Calculations on Al2B3N5 (space group C2) with PET-MAD-S 1.6 (machine-learned potential) yield a volume of 7.5 Å³ per atom.
Calculations on ordered MgS0.5Se0.5 (space group Ima2) with LDA yield a volume of 24.1 Å³ per atom.
With PBEsol, we obtain for Ti4CN3 (space group Pmmm) (biaxial ε∥ = +4.5%, (001) plane) a volume of 10.1 Å³ per atom.
Calculations on cubic BaFeO3 with r²SCAN yield a volume of 12.2 Å³ per atom. When BaFeO3 (R3m) is measured, the volume is 13.08 Å³/atom (293 K, diffraction).
With PET-OMat-S (machine-learned potential), we obtain for Ta3Zr3Sb2 (space group Pmm2) a volume of 20.4 Å³ per atom.
Calculations on ZnSnPAs (space group I212121) with MACE-MPA-0+D3(BJ) (machine-learned potential) yield a volume of 23.8 Å³ per atom.
With PET-MAD-S 1.6 (machine-learned potential), we obtain for Y2CdP2Br2 (space group R3m) (-0.75% biaxial strain in the (0001) plane) a volume of 29.1 Å³ per atom.
With PBE, we obtain for MnRhNiSn (space group F-43m) a volume of 14.9 Å³ per atom.
With MEAM (force field), we obtain for Mg (space group R-3m) a volume of 23.2 Å³ per atom. In the lab, Mg (P63/mmc) shows a volume of 23.79 Å³/atom (diffraction).
With PET-MAD-S 1.6 (machine-learned potential), we obtain for the titanium tantalum vanadium silicide TiTaVSi6 (space group P2) (uniaxially strained by +3% along [010]) a volume of 13.8 Å³ per atom.
With PBE, we obtain for the hafnium tantalum niobium nitride HfTaNb2N4 (space group C2/m) (uniaxially strained by -2% along [100]) a volume of 11.0 Å³ per atom.
Calculations on the strontium cadmium ruthenium oxide SrCdRuO4 (space group I4mm) with PBEsol yield a volume of 12.8 Å³ per atom.
Calculations on ordered Mn3Ga0.5Al0.5 (space group Cmmm) (biaxial ε∥ = +1.6%, (001) plane) with PET-OMat-S (machine-learned potential) yield a volume of 12.7 Å³ per atom.
Calculations on the barium calcium titanium oxide BaCaTi2O6 (space group I-42m) with r²SCAN yield a volume of 12.0 Å³ per atom.
With PBE+U, we obtain for the europium gallium aluminum oxide EuGa2Al2O7 (space group C2/c) a volume of 14.1 Å³ per atom.
With PET-OMat-S (machine-learned potential), we obtain for the gold copper iodide AuCuI2 (space group R3m) (at p = 1.5 GPa) a volume of 30.1 Å³ per atom.
Calculations on CrTiCN (space group R3m) with PBEsol yield a volume of 9.0 Å³ per atom.
With PBE, we obtain for Ga4NPAs2 (space group Cm) a volume of 19.6 Å³ per atom.
With LDA, we obtain for the gallium phosphide GaP (space group P-6m2) a volume of 21.6 Å³ per atom. Measurements on GaP (F-43m) find a volume of 20.24 Å³/atom (diffraction).
Calculations on ordered Mg0.125Zn0.875O (space group Pm) (uniaxially strained by -0.5% along [001]) with PET-OMAD-S+D3(BJ) (machine-learned potential) yield a volume of 11.6 Å³ per atom.
Calculations on Si-I with r²SCAN yield a volume of 20.1 Å³ per atom. When Si (Fd-3m) is measured, the volume is 20.02 Å³/atom (300 K, diffraction).
Calculations on the niobium vanadium oxide NbVO5 (space group Cm) (biaxial ε∥ = -2.4%, (001) plane) with PBEsol yield a volume of 12.7 Å³ per atom.
With MACE-MPA-0 (machine-learned potential), we obtain for MgZnO2 (space group R3m) a volume of 12.3 Å³ per atom.
With MACE-MPA-0 (machine-learned potential), we obtain for TlGaPAs (space group Pmm2) (biaxial ε∥ = -1.5%, (001) plane) a volume of 25.3 Å³ per atom.
With PBEsol, we obtain for the Sc-Ru-Ga compound ScRuGa2 (space group Fm-3m) a volume of 15.1 Å³ per atom.
With MACE-MPA-0 (machine-learned potential), we obtain for the scandium gallium nitride ScGa5N6 (space group Cm) a volume of 12.1 Å³ per atom.
With MACE-MPA-0 (machine-learned potential), we obtain for ordered Sn0.25Si0.75C (space group P-43m) (uniaxially strained by -0.8% along [111]) a volume of 11.7 Å³ per atom.
Calculations on Pb2CGe (space group R3m) with PBE+D3 yield a volume of 22.1 Å³ per atom.
Calculations on cubic PbTiO3 (space group Pm-3m) (initial space group: Pm-3m) with PBEsol yield a volume of 12.0 Å³ per atom. In experiments on PbTiO3 (P4mm), the volume is 12.67 Å³/atom (158 K, diffraction).
Calculations on the scandium tantalum vanadium oxide Sc2TaVO8 (space group I-4) with PBEsol yield a volume of 10.5 Å³ per atom.
Calculations on AlB2N3 (space group P3m1) with rev-vdW-DF2 (remark: doubtful: the cell's symmetry or starting geometry may have kept it from a lower structure) yield a volume of 8.8 Å³ per atom.
With PBEsol, we obtain for PbGe2Te3 (space group P-3m1) (+1% biaxial strain in the (0001) plane) a volume of 28.6 Å³ per atom.